{"formula": "Sn4GeSiC2", "sg": "Pm", "xc": "vdW-DF2", "density of states within about 0.2 eV of the Fermi level [states/eV per atom]": 0.198}
{"formula": "A7 phosphorus", "case": "biaxially strained by -3% in the (0001) plane, cell otherwise fixed", "xc": "rev-vdW-DF2", "density of states within about 0.2 eV of the Fermi level [states/eV per atom]": 0.189, "mean Fermi velocity [10⁵ m/s]": 7.342, "energy relative to the unstrained cell [meV/atom]": 20.91, "mean in-plane stress, positive in tension [GPa]": -7.114}
{"formula": "strontium platinum germanide SrPtGe3", "sg": "I4mm", "case": "ε_biax = -4.5% in the (001) plane", "xc": "PBEsol", "density of states within about 0.2 eV of the Fermi level [states/eV per atom]": 0.249, "energy relative to the unstrained cell [meV/atom]": 33.55, "mean in-plane stress, positive in tension [GPa]": -6.375}
{"formula": "molybdenum palladium nickel germanide MoPdNi2Ge2", "sg": "P4mm", "case": "under +1.8% shear between [110] and [001]", "xc": "r2SCAN", "density of states within about 0.2 eV of the Fermi level [states/eV per atom]": 0.801, "energy relative to the unstrained cell [meV/atom]": 0.826, "shear stress [GPa]": 1.087}
{"formula": "L12 PtCo3", "case": "ε_biax = -2.4% in the (110) plane", "xc": "TM", "density of states within about 0.2 eV of the Fermi level [states/eV per atom]": 1.059, "mean Fermi velocity [10⁵ m/s]": 3.201, "spin polarisation near the Fermi level [%]": -66.11, "largest spin moment on one atom [μB]": 1.783}
{"formula": "In2B2P3As", "sg": "P3m1", "xc": "vdW-DF-cx", "density of states within about 0.2 eV of the Fermi level [states/eV per atom]": 0.355}
{"formula": "Pb2CdSeTe2", "sg": "I4/mmm", "xc": "OFR2", "density of states within about 0.2 eV of the Fermi level [states/eV per atom]": 0.072}
{"formula": "rubidium mercury fluoride Rb2HgF6", "sg": "Fm-3m", "case": "with the lattice vectors of Cs2HgF6", "xc": "LDA", "density of states within about 0.2 eV of the Fermi level [states/eV per atom]": 0.994}
{"formula": "intermetallic YAgCuIn", "sg": "F-43m", "xc": "r2SCAN", "density of states within about 0.2 eV of the Fermi level [states/eV per atom]": 0.328, "mean Fermi velocity [10⁵ m/s]": 7.418, "shear modulus (Hill average) [GPa]": 30.13, "Young's modulus (Hill average) [GPa]": 81.30, "elastic constant C11 [GPa]": 117.8, "elastic constant C12 [GPa]": 75.84}
{"formula": "hafnium aluminum niobium nitride HfAlNbN3", "sg": "P3m1", "xc": "r2SCAN", "density of states within about 0.2 eV of the Fermi level [states/eV per atom]": 0.166}
{"formula": "Sc4TiSe3", "sg": "Cmmm", "xc": "r2SCAN", "remark": "not the ground state", "density of states within about 0.2 eV of the Fermi level [states/eV per atom]": 0.601, "spin polarisation near the Fermi level [%]": 6.36, "largest spin moment on one atom [μB]": 1.793}
{"formula": "nickel molybdenum antimonide NiMoSb2", "sg": "P63/mmc", "xc": "SCAN", "density of states within about 0.2 eV of the Fermi level [states/eV per atom]": 0.425}
{"formula": "Ce2Se2BrCl", "sg": "P-4m2", "case": "uniaxial strain ∥ [001]: -2%", "xc": "PBEsol+SOC", "density of states within about 0.2 eV of the Fermi level [states/eV per atom]": 2.793, "largest spin moment on one atom [μB]": 0.861, "largest orbital moment on one atom, in size [μB]": 1.077}
{"formula": "ZrW2TiC4", "sg": "C2/m", "case": "+1.6% biaxial strain in the (001) plane", "xc": "PBEsol", "density of states within about 0.2 eV of the Fermi level [states/eV per atom]": 0.333, "energy relative to the unstrained cell [meV/atom]": 10.29, "mean in-plane stress, positive in tension [GPa]": 9.331}
{"formula": "CoPd", "sg": "Pmma", "case": "at 20 GPa", "lab value": "CoPd (alloy, Fm-3m) at ambient pressure: ordered moment 2 μB (for Co, neutron diffuse scattering)", "xc": "PBEsol", "density of states within about 0.2 eV of the Fermi level [states/eV per atom]": 0.994, "mean Fermi velocity [10⁵ m/s]": 2.916, "spin polarisation near the Fermi level [%]": -74.71, "shear modulus (Hill average) [GPa]": 99.42, "Young's modulus (Hill average) [GPa]": 269.3, "largest spin moment on one atom [μB]": 1.876}
{"formula": "intermetallic FeCoPd6", "sg": "P4/mmm", "case": "biaxially strained by -2.25% in the (001) plane, cell otherwise fixed", "xc": "rVV10", "density of states within about 0.2 eV of the Fermi level [states/eV per atom]": 1.185, "spin polarisation near the Fermi level [%]": -60.77, "largest spin moment on one atom [μB]": 3.241, "magnetocrystalline anisotropy (positive for an easy axis) [meV/atom]": 0.024, "magnetocrystalline anisotropy per volume (positive for an easy axis) [MJ/m³]": 0.273, "orbital moment of the most magnetic element [μB]": 0.078}
{"formula": "intermetallic CoCu5", "sg": "P2/m", "xc": "TM", "density of states within about 0.2 eV of the Fermi level [states/eV per atom]": 0.500, "spin polarisation near the Fermi level [%]": -38.30, "largest spin moment on one atom [μB]": 1.472}
{"formula": "CuS", "sg": "C2/m", "xc": "r2SCAN", "density of states within about 0.2 eV of the Fermi level [states/eV per atom]": 0.343, "mean Fermi velocity [10⁵ m/s]": 4.851}
{"formula": "intermetallic Hf4Pt3Au", "sg": "Pm", "xc": "BEEF-vdW", "density of states within about 0.2 eV of the Fermi level [states/eV per atom]": 0.519}
{"formula": "RaN2", "sg": "C2/c", "case": "+1.5% biaxial strain in the (010) plane, other dimensions held", "xc": "TASK", "density of states within about 0.2 eV of the Fermi level [states/eV per atom]": 0.617}
{"formula": "lanthanum scandium phosphide LaScP2", "sg": "R-3m", "xc": "SCAN+rVV10", "density of states within about 0.2 eV of the Fermi level [states/eV per atom]": 0.090}
{"formula": "CaPdSi2Ge", "sg": "I4mm", "case": "with the lattice vectors of CaPdGa2Ge", "xc": "PBEsol", "density of states within about 0.2 eV of the Fermi level [states/eV per atom]": 0.219}
{"formula": "Co2C", "sg": "P-31m", "xc": "r2SCAN", "density of states within about 0.2 eV of the Fermi level [states/eV per atom]": 1.054}
{"formula": "Cu7Pb", "sg": "I4/mmm", "xc": "HSE06", "remark": "doubtful: it relaxed to a cell whose proportions differ from the given one's by over 8%", "density of states within about 0.2 eV of the Fermi level [states/eV per atom]": 0.229, "shear modulus (Hill average) [GPa]": 17.56, "Young's modulus (Hill average) [GPa]": 49.87, "elastic constant C11 [GPa]": 142.5, "elastic constant C12 [GPa]": 67.80, "elastic constant C13 [GPa]": 102.9}
{"formula": "AlBSb2", "sg": "R3m", "case": "+2.25% biaxial strain in the (10-10) plane", "xc": "r2SCAN", "density of states within about 0.2 eV of the Fermi level [states/eV per atom]": 0.023, "mean in-plane stress, positive in tension [GPa]": 3.358}
{"formula": "zirconium indium nitride Zr2InN", "sg": "P63/mmc", "xc": "WC", "density of states within about 0.2 eV of the Fermi level [states/eV per atom]": 0.418}
{"formula": "GeSbTe3", "sg": "P21/m", "case": "under +1.5% shear between [010] and [100]", "xc": "HSE06", "remark": "doubtful", "density of states within about 0.2 eV of the Fermi level [states/eV per atom]": 0.407}
{"formula": "copper zinc gallium telluride Cu2ZnGaTe4", "sg": "I-4", "case": "uniaxial strain ∥ [100]: -1%", "xc": "HSEsol", "density of states within about 0.2 eV of the Fermi level [states/eV per atom]": 0.374}
{"formula": "iridium niobium germanide Ir2NbGe2", "sg": "I4/mmm", "case": "with the lattice vectors of Co2NbGe2", "xc": "rev-vdW-DF2", "density of states within about 0.2 eV of the Fermi level [states/eV per atom]": 0.454}
{"formula": "ZrPtSe2Te2", "sg": "P-3m1", "xc": "r2SCAN+D3(BJ)", "density of states within about 0.2 eV of the Fermi level [states/eV per atom]": 0.268}
{"formula": "intermetallic CrCo", "sg": "P-6m2", "xc": "MS2", "density of states within about 0.2 eV of the Fermi level [states/eV per atom]": 1.198, "mean Fermi velocity [10⁵ m/s]": 3.099}
{"formula": "intermetallic Ti3Sn", "sg": "Cmcm", "xc": "BEEF-vdW", "density of states within about 0.2 eV of the Fermi level [states/eV per atom]": 0.985}